{"compound": "stannite copper cadmium germanium selenide", "space_group": "I-42m", "system": "-4.5% biaxial strain in the (100) plane, other dimensions held", "experiment": "unstrained Cu2CdGeSe4 (tetragonal stannite, I-42m): band gap 1.2 eV (single crystal, 300 K, optical absorption)", "method": "hybrid DFT (HSE06)", "calculated minimum vertical band gap [eV]": 1.148, "energy relative to the unstrained structure [meV/atom]": 41.84, "⟨σ∥⟩ (tension positive) [GPa]": -7.009}
{"compound": "ordered Bi2Se1.5Te1.5", "space_group": "R3m", "system": "+2.4% uniaxial strain along [11-20]", "method": "r²SCAN+D3(BJ)", "calculated minimum vertical band gap [eV]": 0.369}
{"compound": "MgS5Sr4", "space_group": "I4/mmm", "method": "DFT-PBEsol", "calculated minimum vertical band gap [eV]": 2.146}
{"compound": "C18H14O2Se2", "space_group": "P-1", "system": "+1.5% biaxial strain in the (001) plane", "method": "HSE06+D3", "calculated minimum vertical band gap [eV]": 1.710, "energy relative to the unstrained structure [meV/atom]": -0.018, "⟨σ∥⟩ (tension positive) [GPa]": 0.158}
{"compound": "C6N4", "space_group": "P21/c", "system": "at 8 GPa", "method": "HSE06+D3", "calculated minimum vertical band gap [eV]": 2.457}
{"compound": "Ta2SnO6", "space_group": "C2/c", "system": "at 20 GPa", "method": "TASK", "calculated minimum vertical band gap [eV]": 2.091}
{"compound": "vysotskite (palladium monosulfide)", "system": "+1.2% uniaxial strain along [100]", "experiment": "unstrained PdS (P42/m): band gap 1.6 eV", "method": "r²SCAN0", "calculated minimum vertical band gap [eV]": 1.933}
{"compound": "BiGeI6Tl", "space_group": "P312", "method": "DFT (r2SCAN)", "calculated minimum vertical band gap [eV]": 2.070}
{"compound": "LaO2ScSe", "space_group": "Cmcm", "system": "+3.6% uniaxial strain along [100], other dimensions held", "method": "DFT-PBEsol", "calculated minimum vertical band gap [eV]": 2.068}
{"compound": "GeHg2Se4", "space_group": "I-42m", "experiment": "GeHg2Se4 (low-temperature tetragonal, I-4): band gap 1.17 eV", "method": "evGW0@r²SCAN", "calculated minimum vertical band gap [eV]": 1.517, "median energy of optical transitions [eV]": 4.776}
{"compound": "Bi6O8S", "space_group": "R-3", "method": "hybrid DFT (HSE06)", "calculated minimum vertical band gap [eV]": 3.181, "median energy of optical transitions [eV]": 6.070}
{"compound": "Al2As5B2Ga", "space_group": "R3m", "method": "evGW0@r²SCAN", "calculated minimum vertical band gap [eV]": 1.138, "median energy of optical transitions [eV]": 5.572}
{"compound": "Mg2CdZn4O7", "space_group": "R3m", "system": "-4.5% uniaxial strain along [0001]", "method": "hybrid DFT (HSE06)", "calculated minimum vertical band gap [eV]": 2.120}
{"compound": "huntite-type Al3B4O12Y", "system": "at 8 GPa", "experiment": "Al3B4O12Y (R32) at ambient pressure: optical gap 7.29 eV (vacuum-ultraviolet transmission cutoff)", "method": "HSE12s", "calculated minimum vertical band gap [eV]": 7.945}
{"compound": "BClBrI", "space_group": "P21/m", "system": "+1% biaxial strain in the (010) plane", "method": "evGW0@r²SCAN", "calculated minimum vertical band gap [eV]": 6.924}
{"compound": "zinc(II) sulfide", "space_group": "Cmcm", "experiment": "ZnS (F-43m): band gap 3.7 eV (295 K, optical transmission)", "method": "r²SCAN0+SOC", "calculated minimum vertical band gap [eV]": 4.291}
{"compound": "Mg3PbSe2Te2", "space_group": "Fmm2", "method": "hybrid DFT (HSE06)", "calculated minimum vertical band gap [eV]": 2.514, "harmonic mean of the directional hole effective masses [m₀]": 0.780}
{"compound": "tetragonal calcium titanium trioxide perovskite", "system": "+1.5% uniaxial strain along [110], other dimensions held", "experiment": "unstrained CaTiO3 (orthorhombic perovskite, Pnma): smallest direct gap 3.5 eV (Gamma-Gamma, approximate)", "method": "hybrid DFT (HSE06)", "calculated minimum vertical band gap [eV]": 3.790, "energy relative to the unstrained structure [meV/atom]": 2.526, "uniaxial tensile stress (negative in compression) [GPa]": 4.845}
{"compound": "Ag2BrI3Pt", "space_group": "Amm2", "system": "on the lattice of K2PtI3Br", "method": "PBE0", "calculated minimum vertical band gap [eV]": 2.245}
{"compound": "coesite (SiO2)", "space_group": "C2/c", "system": "+2% biaxial strain in the (100) plane, other dimensions held", "experiment": "unstrained SiO2 (P42/mnm): optical gap 8.75 eV (single crystal, 290 K, optical absorption threshold)", "method": "GW (G0W0@r²SCAN)", "calculated minimum vertical band gap [eV]": 8.834, "median energy of optical transitions [eV]": 16.92}
{"compound": "CuGaSTe", "space_group": "Cc", "system": "+2% biaxial strain in the (001) plane, other dimensions held", "method": "hybrid DFT (HSE06)", "calculated minimum vertical band gap [eV]": 1.525, "⟨σ∥⟩ (tension positive) [GPa]": 2.445}
{"compound": "Ga3O14Si2TaZn3", "space_group": "P321", "method": "PBE0", "calculated minimum vertical band gap [eV]": 5.387}
{"compound": "MgO6SbV", "space_group": "Cm", "method": "MVS", "calculated minimum vertical band gap [eV]": 2.293}
{"compound": "As6Cd4NPSn4", "space_group": "P1", "system": "on the lattice of Zn4Sn4PNAs6", "method": "hybrid DFT (HSE06)", "remark": "doubtful: the k-points may have missed a band edge, or a crossing of bands", "calculated minimum vertical band gap [eV]": 0.243}